According to HSEsol, LuAgS$_2$ (space group I4$_1$md) has a computed smallest direct gap of 3.039 eV. According to HSE, Ag$_2$BiPO$_6$ (space group C2/m) has a computed smallest direct gap of 1.743 eV. At the LDA level, zirconium oxide (space group Pca2$_1$) (+1.5% equibiaxial strain in (010)) shows a computed smallest direct gap of 3.836 eV. In experiments on unstrained ZrO2 (monoclinic, P21/c), the smallest direct gap is 5.3 eV (electron energy loss spectroscopy). According to LDA, CaWS$_4$ (space group I4$_1$/a) has a computed smallest direct gap of 0.876 eV.